DFT results

With HSE06, we obtain for Co3Pd2 (P63/mmc) a density of states within about 0.4 eV of the Fermi level of 0.368 states/eV per atom, a spin polarisation near the Fermi level of -35.80 % and a largest spin moment on one atom of 2.264 μB. Calculations on a Ti_Ga center in chalcopyrite silver gallium selenide (1 in 8) with HSE06 (remark: doubtful) yield a theoretical widest gap near the Fermi level of 1.450 eV. Measurements on undoped AgGaSe2 (I-42d) find a band gap of 1.83 eV. Calculations on the (010) face of Fe1 Si2 Ti2 (C2/m, No. 12) (3.7 Å film) with PBEsol yield a work function of 4.55 eV. Calculations on Al6 Cu1 Ni1 Ti4 (P-3m1, No. 164) with HISS (remark: doubtful) yield a volume of 14.9 Å³ per atom.